First-principles data

Within PBE, monoclinic AuPt3Tb2Ge2 in P2_1, No. 4 (spin-restricted) is found to have a modulus of rigidity (G) of 21 GPa and a Young's modulus of 61 GPa.

hexagonal CoRbGe2O6 in P6_3/mcm, No. 193 (spin-restricted) was studied in r2SCAN+rVV10, where its modulus of rigidity (G) equals 42.4 GPa and its Young's modulus equals 108 GPa.

Within r2SCAN, orthorhombic AlCuTi in Cmcm, No. 63 is found to have a modulus of rigidity (G) of 88 GPa and a Young's modulus of 217 GPa.

cubic perovskite ZrBaO3 was studied in r2SCAN, where its modulus of rigidity (G) equals 101 GPa and its Young's modulus equals 250 GPa. Experiment gives it a shear modulus of 103 GPa (cubic perovskite) and a Young's modulus of 240.5 GPa (polycrystal, 96% dense, 298 K).

Within r2SCAN, cubic Au3V in Pm-3m, No. 221 is found to have a modulus of rigidity (G) of 24 GPa and a Young's modulus of 67 GPa.

Heusler YAu2In in Fm-3m was studied in PBE, where its modulus of rigidity (G) equals 21.6 GPa and its Young's modulus equals 60 GPa.

FeN2 in Pnnm was studied in PBE, where its modulus of rigidity (G) equals 195 GPa and its Young's modulus equals 471 GPa.

calcite-type AlBO3 in R-3c was studied in r2SCAN, where its modulus of rigidity (G) equals 153 GPa and its Young's modulus equals 375 GPa.

Within r2SCAN, CsCl-type RhHf is found to have a modulus of rigidity (G) of 20 GPa and a Young's modulus of 58 GPa.

Within r2SCAN, V2BeP in P21/m is found to have a modulus of rigidity (G) of 140 GPa and a Young's modulus of 342 GPa.

Within r2SCAN, Ca3Be3AsP3 in P63mc is found to have a modulus of rigidity (G) of 48 GPa and a Young's modulus of 116 GPa.

Within r2SCAN, Re3SbS3 in R-3 is found to have a modulus of rigidity (G) of 47 GPa and a Young's modulus of 113 GPa.

orthorhombic FeCr3B2 in Fdd2, No. 43 (spin-restricted) was studied in PBE, where its modulus of rigidity (G) equals 199 GPa and its Young's modulus equals 489 GPa.

monoclinic Au3NaRb2As2 in P2_1/m, No. 11 was studied in r2SCAN+rVV10, where its modulus of rigidity (G) equals 10 GPa and its Young's modulus equals 27 GPa.

Within PBE, tetragonal Zr3Si2 in P4/mbm, No. 127 is found to have a modulus of rigidity (G) of 88 GPa and a Young's modulus of 217 GPa.

PbFCl-type NdSF was studied in PBE, where its modulus of rigidity (G) equals 48 GPa and its Young's modulus equals 125 GPa.